At the PBEsol level, Si<sub>5</sub>C<sub>3</sub> (P-43m, No. 215) (cell parameters taken from Ge<sub>5</sub>C<sub>3</sub>) (remark: without LO-TO splitting) shows a highest zone-center phonon frequency of 584 cm⁻¹.
According to PET-MAD-S 1.6 (machine-learned potential), rock-salt PbSe (Fm-3m) (+1.6% uniaxial strain along [110], other dimensions held) (remark: without LO-TO splitting) has a highest zone-center phonon frequency of 43 cm⁻¹. Experimentally, unstrained PbSe (NaCl type, Fm-3m) has a zone-centre TO phonon of 44 cm⁻¹ (77 K).
At the MACE-MPA-0 (machine-learned potential) level, GaSb<sub>2</sub> (Pa-3, No. 205) (remark: without LO-TO splitting) shows a highest zone-center phonon frequency of 149 cm⁻¹.
According to SevenNet-l3i5 (machine-learned potential), B1 SiC (remark: without LO-TO splitting) has a highest zone-center phonon frequency of 249 cm⁻¹. As measured, SiC (3C (zinc blende), F-43m) has a highest zone-centre phonon of 797.5 cm⁻¹ (292 K, FTIR reflectance).
According to PET-OMAD-S (machine-learned potential), La<sub>2</sub>CrO<sub>6</sub> (I-42m, No. 121) (remark: without LO-TO splitting) has a highest zone-center phonon frequency of 914 cm⁻¹. Experiment gives La2CrO6 (C2/c) a highest zone-centre phonon of 921 cm⁻¹ (powder, Raman).
At the PBE level, L12 Fe<sub>3</sub>Ga (Pm-3m, No. 221) (-0.8% strain applied along the [001] axis) (remark: without LO-TO splitting) shows a highest zone-center phonon frequency of 289 cm⁻¹.
At the PET-OMat-S (machine-learned potential) level, ordered Ge<sub>1.5</sub>Si<sub>1.5</sub>P<sub>4</sub> (P-6, No. 174) (remark: without LO-TO splitting) shows a highest zone-center phonon frequency of 481 cm⁻¹.
According to PBEsol, Hg<sub>6</sub>S<sub>4</sub>SeTe (P3m1, No. 156) (remark: without LO-TO splitting) has a highest zone-center phonon frequency of 271 cm⁻¹.
According to PBEsol, rutile GeO<sub>2</sub> (P4<sub>2</sub>/mnm, No. 136) (remark: without LO-TO splitting) has a highest zone-center phonon frequency of 817 cm⁻¹. As measured, it has a highest zone-centre phonon of 873 cm⁻¹ (rutile-type, 300 K, micro-Raman spectroscopy).
At the PBEsol level, ordered Al<sub>0.75</sub>In<sub>0.25</sub>P (P-43m, No. 215) (remark: without LO-TO splitting) shows a highest zone-center phonon frequency of 423 cm⁻¹.
According to SevenNet-l3i5 (machine-learned potential), HgMg<sub>2</sub>O<sub>3</sub> (Cm, No. 8) (remark: without LO-TO splitting) has a highest zone-center phonon frequency of 540 cm⁻¹.
According to PET-OMat-S (machine-learned potential), NiAs-type MnSe (+1% strain applied along the [1-100] axis) (remark: without LO-TO splitting) has a highest zone-center phonon frequency of 187 cm⁻¹.
According to MACE-MPA-0 (machine-learned potential), RbScOSe (Pmm2, No. 25) (remark: doubtful: it relaxed to a cell whose proportions differ from the given one's by over 8%; without LO-TO splitting) has a highest zone-center phonon frequency of 391 cm⁻¹.
According to rSCAN, hexagonal diamond Si (remark: without LO-TO splitting) has a highest zone-center phonon frequency of 514 cm⁻¹. When it is measured, the highest zone-centre phonon is 516 cm⁻¹ (4-layer polytype, powder, Raman at room temperature).
At the EAM (force field) level, tetrataenite (FeNi) (-3% axial strain along [110] at fixed cross-section) (remark: without LO-TO splitting) shows a highest zone-center phonon frequency of 567 cm⁻¹.
At the PBEsol level, BaHg<sub>2</sub>P<sub>2</sub> (P-3m1, No. 164) (remark: without LO-TO splitting) shows a highest zone-center phonon frequency of 225 cm⁻¹.